DFT results

r2SCAN meta-GGA run on ZrFe3Si2 (P6/mmm), (20-21) surface finished: surface energy = 2.20 J/m2
r2SCAN meta-GGA run on orthorhombic V₂Mn₃O₈ (Cmce, No. 64) finished: largest atomic moment = 4.04 μB, magnetisation = 0.00 T, lead of parallel spins over the best other order = -33 meV per magnetic atom; vs measured: ordered moment = 4 μB (for Mn, 3.04 K, neutron powder diffraction)
Eliashberg theory (on r²SCAN's linear response, with PBEsol's spin-orbit correction) run on tetragonal ZrHf₄N₄ (I4/m, No. 87) finished: coherence length without defects in r2SCAN, with any correction for spin-orbit coupling = 54 nm, product of λ and the phonons' mean square energy in r2SCAN, with any correction for spin-orbit coupling = 955 meV², logarithmic mean energy of the phonons that couple = 22.8 meV
HSEsol run on orthorhombic SnCdCu₂Te₂Se₂ (Fmm2, No. 42) finished: net magnetic moment = 0.00 μB/atom